{"formula": "HfTiO4", "sg": "I-4m2", "case": "(100) surface, 7.8 Å film", "xc": "DFT-LDA", "surface energy γ [J/m2]": 1.0}
{"formula": "In2AlGaO6", "sg": "R3", "xc": "MACE-MPA-0+D3(BJ) (machine-learned potential)", "volume [Å^3/atom]": 11}
{"formula": "Li3Sb", "sg": "Pm-3m", "xc": "MACE-MPA-0 (machine-learned potential)", "volume [Å^3/atom]": 19, "measured": "Li3Sb (Fm-3m): volume 17.64 Å³/atom (diffraction)"}
{"formula": "ZnCl2", "sg": "P42/nmc", "case": "Sb substituting for Zn, 1 in 8", "xc": "PBE+D3", "remark": "doubtful: it includes the strain energy of another functional's geometry", "substitution energy [eV]": 2.6}
{"formula": "WMoTe4", "sg": "Cm", "case": "sheet, 1 layer", "xc": "r2SCAN meta-GGA", "remark": "doubtful: it includes the strain energy of another functional's geometry", "enthalpy of formation [eV per atom]": -0.2}
{"formula": "W2MoS3Se3", "sg": "Cm", "case": "sheet, 1 layer", "xc": "PBE+D3(BJ)", "remark": "doubtful", "electron effective mass [m₀]": 0.54}
{"formula": "HfGeSi2O8", "sg": "C2", "case": "neutral oxygen vacancy (VO) (3-fold site), 24-atom cell", "xc": "HSE06@PBE", "calculated largest gap near E_F [eV]": 4.136, "calculated energy gap between occupied and unoccupied states [eV]": 4.136}
{"formula": "Ba4SnPb3S8", "sg": "P1", "xc": "r2SCAN meta-GGA", "enthalpy of formation [eV per atom]": -1.5}
{"formula": "Y3Ga2InN6", "sg": "Cm", "xc": "PET-MAD-S 1.6 (machine-learned potential)", "enthalpy of formation [eV per atom]": -1.0}
{"formula": "wurtzite MgO(10-10) surface", "case": "8.6 Å film", "xc": "TPSS", "CBM depth below vacuum [eV]": 2.4, "measured": "MgO (Fm-3m): electron affinity 1 eV"}
{"formula": "Sr2HfSnO6", "sg": "I4/m", "case": "Pb substituting for Sn, 1 in 4", "xc": "r2SCAN meta-GGA", "calculated largest gap near E_F [eV]": 3.501, "calculated energy gap between occupied and unoccupied states [eV]": 3.501}
{"formula": "α-Bi2Se3", "case": "sheet, 3 layers", "xc": "DFT-LDA", "IP [eV]": 5.8}
{"formula": "thortveitite (Sc2Si2O7)", "sg": "C2/m", "xc": "DFT (PBEsol)", "calculated minimum vertical band gap [eV]": 4.558}
{"formula": "MgZnO2(100) surface", "sg": "Pmn21", "case": "9.8 Å film", "xc": "DFT (PBEsol)", "CBM depth below vacuum [eV]": 3.7}
{"formula": "orthorhombic Sb2Se3", "case": "sheet, 2 layers", "xc": "HSE06@PBE", "IP [eV]": 5.3, "measured": "Sb2Se3 (orthorhombic, Pbnm setting, Pnma): ionisation energy 5.13 eV ((100) face, XPS valence band edge and secondary electron cut-off)"}
{"formula": "Bi2Sb2SeSTe4", "case": "sheet", "xc": "DFT (PBEsol)", "IP [eV]": 5.1}
{"formula": "SnGeSi2O8", "sg": "P1", "xc": "SevenNet-0 (machine-learned potential)", "Debye temperature from elastic constants [K]": 328.8}
{"formula": "Re(0001) surface", "sg": "P63/mmc", "case": "6.7 Å film", "xc": "SevenNet-0 (machine-learned potential)", "surface energy γ [J/m2]": 2.3}
{"formula": "TaNbMo2Al12", "sg": "Pmmm", "case": "tungsten replacing molybdenum (WMo), 1 in 4", "xc": "LAK", "remark": "doubtful: it includes the strain energy of another functional's geometry", "substitution energy [eV]": 0.6}
{"formula": "TaNbSi4", "sg": "P2", "case": "tungsten replacing niobium (WNb) (site 1 of 2), 1 in 6", "xc": "DFT (PBE)", "remark": "doubtful: it includes the strain energy of another functional's geometry", "substitution energy [eV]": 0.8}
{"formula": "SnSi4C3Ge2", "sg": "P3m1", "case": "neutral antisite tin on the silicon sublattice (SnSi) (site 3 of 4), 30-atom cell, from the pure elements", "xc": "DFT (PBEsol)", "energy of formation [eV]": 0.0}
{"formula": "Nb2C", "case": "(10-10) film, about 8 Å thick, with Mo for the outermost Nb", "xc": "DFT (PBE)", "DOS near E_F (about ±0.2 eV) [states/eV per atom]": 0.829}
{"formula": "zinc-blende AlSb(110) surface", "case": "17.4 Å film", "xc": "DFT (PBEsol)", "IP [eV]": 4.8, "measured": "ionisation energy 5.22 eV ((110) face)"}
{"formula": "Hf2Zr2TiWN6", "sg": "C2", "xc": "LAK", "remark": "doubtful: it includes the strain energy of another functional's geometry", "E_mix (ref. HfZrTiN3 and HfZrWN3, both Imm2) [meV per atom]": -7.096}
{"formula": "SiGe5N8", "sg": "Pm", "case": "Al substituting for Ge (site 5 of 5), 1 in 10", "xc": "DFT (PBEsol)", "lattice parameter along the a axis [Å]": 7.982, "b [Å]": 3.048, "unit-cell parameter c [Å]": 8.004, "mean distance between the dopant and its 4 nearest neighbours [Å]": 1.857, "relative change in volume per atom [%]": 0.303}
{"formula": "Hg2SSe(010) surface", "sg": "Cm", "case": "8.5 Å film", "xc": "PET-OMat-S (machine-learned potential)", "surface energy γ [J/m2]": 0.1}
{"formula": "PbTi2SnO6", "sg": "P4mm", "case": "fluorine replacing oxygen (FO) (1-fold site), 8.33% F", "xc": "r2SCAN meta-GGA", "total magnetization of the cell [μB]": 1, "highest spin magnetic moment among all atomic sites [μB]": 0.489}
{"formula": "LuHf2Zr", "sg": "P-6m2", "xc": "LAK", "DOS near E_F (about ±0.4 eV) [states/eV per atom]": 0.786}
{"formula": "monoclinic HfO2", "sg": "P21/c", "case": "(010) surface, 5.2 Å film", "xc": "PET-OMat-S (machine-learned potential)", "surface energy γ [J/m2]": 2.4}
{"formula": "Si4GeC3", "sg": "P-43m", "xc": "DFT-LDA", "volume [Å^3/atom]": 12}
{"formula": "WTiS2Te2", "sg": "P-6m2", "xc": "vdW-DF2", "DOS near E_F (about ±0.4 eV) [states/eV per atom]": 0.540, "spin polarization near E_F [%]": 7.50, "highest spin magnetic moment among all atomic sites [μB]": 0.297}
{"formula": "W2Mo2S5Se3", "sg": "Cm", "xc": "HSE06@PBE", "calculated band gap [eV]": 1.3}